compound  symmetry  functional  result  measured
LuBi2ReO8  Cm  r²SCAN  net magnetic moment μ 0.00 μB/atom  -
magnesium dibromide (MgBr2)  P-3m1  the Bethe-Salpeter equation (on r2SCAN's bands)  S_1 exciton binding energy (BSE) 0.399 eV; first bright exciton energy above S_1 0.000 meV; total oscillator strength of the first bright excitonic transition 1.18 per nm³; ΔE_ST 110.4 meV  -
ThMn3Al2  Cmmm  r²SCAN  net magnetic moment μ 0.57 μB/atom  -
LiPdAl2  Fm-3m  r²SCAN  electrical resistivity due to phonon scattering at 300 K in the direction of highest conductivity, calculated with r²SCAN 5.79 μΩ-cm; ρ_max/ρ_min over crystal directions in r2SCAN 1; phonon-limited resistivity at 77 K from the Ziman formula (r2SCAN) 0.69 μΩ-cm; phonon-limited temperature coefficient of resistivity α (r2SCAN, 300 K) 0.394 % per K; Drude relaxation time at 300 K (r2SCAN) 16.0 fs; intraband plasma energy at the r2SCAN level 7.27 eV  -
TiReTc  P4/mmm  r²SCAN  volume per atom 14.8 Å³/atom  -
BeTh2O5  Cm  HSE  calculated smallest direct gap 5.47 eV; crystallographic density D_x 8.73 g/cm^3; energy relative to competing phases 228 meV per atom  -
MgZr2N2I4  C2/m  r2SCAN+rVV10  heat of formation -1.37 eV per atom  -
KNa2BO3  Pmmn  r2SCAN, averaged at 300 K  average hole effective mass 2.72 m_e  -
alpha-niobium(IV) oxide  I41/a  r2SCAN, of the electrons alone, at long wavelengths  refraction index 3.120; Δn 0.036  -
Li2AuBi2  I41/amd  r2SCAN+rVV10  heat of formation -0.29 eV per atom  -
Cs2NaLaBr6  I4/m  r2SCAN, of the electrons alone  Δn 0.010; refraction index 1.712  -
Na2PdS2  C2/m  r2SCAN+rVV10  heat of formation -0.98 eV per atom  -
ThCoAl  P-62m  r²SCAN  intraband plasma energy at the r2SCAN level 3.26 eV; r2SCAN square-wire resistivity ρ (w = 8 nm, T = 300 K) 38.4 μΩ-cm; phonon-limited resistivity at 77 K from the Ziman formula (r2SCAN) 9.48 μΩ-cm; phonon-limited (1/ρ)(dρ/dT) at T = 300 K 0.35 % per K; Drude relaxation time at 300 K (r2SCAN) 9.0 fs; ρ_max/ρ_min over crystal directions in r2SCAN 2.51  -
rock-salt ScSb  Fm-3m  r²SCAN  intrinsic resistivity at 300 K 16.8 μΩ-cm  -
cubic antiperovskite rubidium auride oxide  -  HSE  calculated E_gap 1.03 eV  -
strontium metaplumbate (SrPbO3)  R3c  HSE  calculated E_gap 1.27 eV  SrPbO3 (Pnma): band gap 1.76 eV (optical)